Computed values

formula  space group  system  theory  remark  volume [Å³/atom]  measured
ZrSiO4  I41/amd  -  PBE  -  11.2  volume 10.90 Å³/atom (diffraction)
ZnSe  -  -  PBEsol  -  22.3  volume 22.76 Å³/atom (diffraction)
zinc-blende BP  F-43m, no. 216  [111] axis strained uniaxially by -0.5%  TPSS  -  11.7  unstrained BP (F-43m): volume 11.77 Å³/atom (diffraction)
α-Ga2O3  R-3c, no. 167  -  PET-OMAD-S (machine-learned potential)  -  9.7  Ga2O3 (C2/m): volume 10.44 Å³/atom (273 K, diffraction)
Cd2MgTe3  P3m1, no. 156  -  PET-OMAD-S (machine-learned potential)  -  33.9  -
W3V  Fm-3m, no. 225  -  PET-OMAD-S (machine-learned potential)  -  15.0  -
B2 ZrRu  Pm-3m, no. 221  -  PBEsol  -  16.9  volume 17.21 Å³/atom (diffraction)
tetragonal TiPbO3  -  (001) plane strained biaxially by -0.8%  PBE+U  doubtful: it relaxed to a cell whose proportions differ from the given one's by over 8%  12.9  unstrained TiPbO3 (P4mm): volume 12.68 Å³/atom (298 K, diffraction)
Mo3Ta  Cmmm, no. 65  -  PET-OMAD-S (machine-learned potential)  -  15.8  -
MgAgAs-type SnNiHf  -  -  vdW-DF-cx  -  18.6  volume 18.76 Å³/atom (diffraction)
K2PtC2  P-3m1  -  WC  -  23.4  -
B1 ScS  -  -  PBEsol  -  17.0  volume 17.23 Å³/atom (diffraction)
B2 AlRu  Pm-3m, no. 221  -  PW91  -  13.6  volume 13.39 Å³/atom (diffraction)
ordered Mg0.5Zn0.5O  P3m1, no. 156  (0001) plane strained biaxially by +2%  rigid-ion Morse (force field)  -  11.9  -
W2TiTa  P4/mmm, no. 123  -  MACE-MPA-0 (machine-learned potential)  -  16.6  -
cubic BAs  F-43m, no. 216  at p = 6 GPa  PBE+D3(BJ)  -  13.0  BAs (F-43m) at ambient pressure: volume 13.63 Å³/atom (diffraction)